Ga$_2$NAs [R3m], [11$\bar{2}$0]–[0001] shear strain: +2.25% by MACE-MPA-0 (machine-learned potential) => energy relative to the unstrained cell 0.868 meV/atom, shear stress 0.712 GPa
YRu2Si2 [I4/mmm] by PBEsol => density of states within about 0.2 eV of the Fermi level 0.506 states/eV per atom
Cd2ZnSe3 [I-4m2] by PBEsol => volume 26 Å³/atom
MgCd2ZnO4 [P3m1], -2.4% biaxial strain in the (10-10) plane by PBE => energy relative to the unstrained cell 6.649 meV/atom, mean in-plane stress, positive in tension -3.008 GPa
Ge$_6$Si$_5$C [P3m1], -1.6% (11$\bar{2}$0) biaxial strain by PBEsol => volume 19 Å³/atom
zirconium(IV) nitride [Fd$\bar{3}$m] by PBEsol => bulk modulus 217 GPa; vs expt.: Zr3N4 (cubic, I-43d): bulk modulus 224 GPa
Mg$_3$HgSeSTe$_2$ [P3m1] by WC => mean electron effective mass 0.10 m_e
cesium hexabromostannate [Fm$\bar{3}$m] by LDA => shear modulus (Hill average) 9.73 GPa, Young's modulus (Hill average) 24.92 GPa, elastic constant C11 27.45 GPa, elastic constant C12 14.59 GPa, elastic constant C44 12.85 GPa
NaInTe2 [I4/mcm], at 1 GPa by MACE-MPA-0 (machine-learned potential) => volume 31 Å³/atom; vs expt.: NaInTe2 (I4/mcm) at ambient pressure: volume 31.53 Å³/atom (diffraction)
Fe2CoNiB2 [Fmm2], +0.75% biaxial strain in the (001) plane by PET-OMat-S (machine-learned potential) => volume 9 Å³/atom
niobium carbide [P6$_3$/mmc] by LDA => density of states within about 0.2 eV of the Fermi level 0.486 states/eV per atom, mean Fermi velocity 4.264 10⁵ m/s
SrIn$_2$Al$_2$ [Imm2] by PET-OMat-S (machine-learned potential) => formation energy -0.2 eV/atom
ScPb$_2$NbO$_6$ [Amm2], +2% (001) biaxial strain by PBEsol => lattice constant a 8.194 Å, lattice constant b 5.910 Å, lattice constant c 5.805 Å, density 7.659 g/cm³, mean distance to the nearest neighbour 2.035 Å, longest distance from Pb to its first shell of neighbours 2.459 Å
2H-LiNbS2 [P63/mmc], -1.2% uniaxial strain along [11-20] by PBEsol => volume 15 Å³/atom; vs expt.: unstrained LiNbS2 (P63/mmc): volume 15.49 Å³/atom (diffraction)
WMo3Te8 [Imm2], +1% uniaxial strain along [100], other dimensions held by rev-vdW-DF2 (remark: doubtful: the k-points may have missed a band edge, or a crossing of bands) => calculated band gap 0.7 eV
scandium aluminate [C2/c] by MACE-MPA-0 (machine-learned potential) => lowest optical phonon at the zone centre (negative if imaginary) -217.4 cm⁻¹